First-principles data

## Ta2IrNi8 (space group C2/m)
GGA-PBEsol results
volume per atom: 11.9 Å³ per atom

## SrIn2P2 (space group R-3m)
PET-OMAD-S (machine-learned potential) results
volume per atom: 25.7 Å³ per atom
expt.: SrIn2P2 (P63/mmc): volume 25.86 Å³/atom (90 K, diffraction)